ordered W0.25Mo0.75Se0.5Te1.5 [Imm2], +2.25% shear strain between [001] and [100] by rVV10 (remark: doubtful) → conduction-band effective mass 0.80 mₑ
PbSbAsO6 [P312], -2.4% biaxial strain in the (0001) plane by PET-OMAD-S (machine-learned potential) → V/N 14 Å^3/atom
wurtzite aluminium nitride [P6_3mc], -0.8% uniaxial strain along [0001] by revPBE → m_h* (harmonic average over directions) 0.673 mₑ
gallium(III) antimonide-I by LDA → V/N 28 Å^3/atom
Mo3Co [P4/mmm], on the lattice of Fe3Co by PBE → net spin moment 0.3 Bohr magnetons per atom
ordered MnS0.5Se0.5 [P-6m2] by HSE03 → net spin moment 0.0 Bohr magnetons per atom
ordered Sn0.5Si0.5O2 [Cmmm], -1% biaxial strain in the (001) plane by SevenNet-l3i5 (machine-learned potential) → V/N 10 Å^3/atom
GeSi2 [P-3m1], -2.4% uniaxial strain along [1-100] by GW (G₀W₀@PBE) → computed band gap 0.7 eV
BiVSe4 [P-6m2] by LDA → density of states within about 0.2 eV of the Fermi energy 0.582 states/eV per atom, spin polarisation near the Fermi level -22.53 %, maximum site-projected spin moment 1.150 μ_B
Ba2LaTaO6 [R-3] by PBEsol → V/N 16 Å^3/atom
Li4CdGeO4 [C2/m] by MACE-MPA-0 (machine-learned potential) → V/N 11 Å^3/atom
Cd4ZnSe5 [I-4m2] by PET-MAD-S 1.6 (machine-learned potential) → V/N 28 Å^3/atom
ordered W0.5Mo0.5O3 [Amm2], -1.5% biaxial strain in the (001) plane by vdW-DF-C09 → V/N 12 Å^3/atom
Ga2AlN3 [Cm] by PBEsol → mass per unit volume 5.213 g/cc, mean nearest-neighbour (NN) spacing 1.914 Å, length of lattice vector a 13.73 Å, b-axis length 3.153 Å, c-axis length 6.304 Å, lattice angle β of the conventional cell 103.3 degrees
Ga2AlSbAs2 [P3m1] by WC → ΔH_f -0.2 eV/atom
LiZn [R-3m], at 1.5 GPa by PBEsol → V/N 14 Å^3/atom; vs observed: LiZn (Fd-3m) at ambient pressure: volume 15.14 Å³/atom (diffraction)